At the DFT-r2SCAN level, the (001) surface of Au8 V1 [I4/mmm, #139] (6.0 Å film) (remark: not the ground state) shows a density of electronic states g(E) within roughly 0.2 eV on either side of the Fermi level of 0.489 states/eV per atom, a spin polarization P close to the Fermi level of 28.02 % and a maximum local spin moment of 2.796 μ_B.
At the DFT-PBEsol level, Au3 Hg1 Pt4 Zr1 [Fmm2, #42] shows a ΔEf of -0.3 eV atom⁻¹.
At the MS1 level, Ga substituting for B (Ga_B) in AlB2-type ZrB2 [P6/mmm, #191] (1 in 16) (remark: doubtful: it includes the strain energy of another functional's geometry) shows a substitution energy E_sub of 2.7 eV.
According to PET-OMat-S (machine-learned potential), the (010) surface of Cr4 N1 [Fdd2, #43] (9.2 Å film) has a surface energy γ of 2.8 J/m².
According to DFT-PBEsol, Ge substituting for As (site 1 of 3) in Ga4AlAs5 [I-4m2] (1 in 15) has a calculated maximum bandgap in the neighbourhood of the Fermi energy of 0.606 eV and a calculated ε(lowest unoccupied) − ε(highest occupied) of 0.000 eV. When Al0.2Ga0.8As (alloy, F-43m) is measured, the band gap is 1.76 eV (film, low temperature, -400 mV bias, photocurrent onset).
At the HISS level, Rh6 V1 Zr1 [P4/mmm, #123] shows a density of electronic states g(E) within roughly 0.4 eV on either side of the Fermi level of 0.442 states/eV per atom.
According to DFT-HSE06, the (100) surface of W4Mo [I4/m] (7.0 Å film) (remark: doubtful: it includes the strain energy of another functional's geometry) has a surface energy γ of 4.2 J/m².
According to PBEsol+DMFT, Hf substituting for Sc (Hf_Sc) in Co1 Ru1 Sc1 Zr1 [P4mm, #99] (1 in 8) has a largest lasting magnetic moment of any d shell in the paramagnetic regime of 0.307 μ_B and an instantaneous d-shell moment (maximum over sites) of 1.466 μ_B.
According to DFT-r2SCAN, Al substituting for Pt (Al_Pt) in Cu1 Ga2 Pt1 Y1 [P4/nmm, #129] (1 in 6) has a density of electronic states g(E) within roughly 0.4 eV on either side of the Fermi level of 0.443 states/eV per atom.
According to DFT-r2SCAN, Zr substituting for Ta (Zr_Ta) (site 1 of 3) in C2 Mo1 Ta1 [P3, #143] (1 in 9) has a density of electronic states g(E) within roughly 0.4 eV on either side of the Fermi level of 0.299 states/eV per atom.
At the HISS level, vanadium substituting for Sn in O4 Sn1 Sr2 [P4_2/ncm, #138] (1 in 4) (remark: doubtful) shows a calculated maximum bandgap in the neighbourhood of the Fermi energy of 4.333 eV. Measurements on undoped O4 Sn1 Sr2 (Cmce) find an optical gap of 4.6 eV (roughly, at an unstated temperature, by optical absorption).
According to DFT-HSE06, Al substituting for Ni (Al_Ni) (site 3 of 3) in Ba6 Ni5 O15 [R32, #155] (1 in 5) (remark: doubtful) has a calculated maximum bandgap in the neighbourhood of the Fermi energy of 2.044 eV.
According to HSE06+D3, a sheet of Hf2Se3Te [Pm] (2 layers) has a calculated band-gap energy of 0.5 eV.
According to optB88-vdW, a neutral Pt-site vacancy (V_Pt) in Pd3 Pt2 [I4/mmm, #139] (25-atom cell, Pd-rich) (remark: doubtful: it includes the strain energy of another functional's geometry) has a formation energy E_f of 1.0 eV.
According to DFT-r2SCAN, the (100) surface of C5 Ta4 W1 [C2/m, #12] (13.5 Å film) has a surface energy γ of 3.2 J/m².
According to DFT-PBEsol, neutral antisite Al on the Nb sublattice (Al_Nb) in Al3 Cu3 Nb1 Ta1 [P4mm, #99] (32-atom cell, from the pure elements) has a formation energy E_f of -0.5 eV.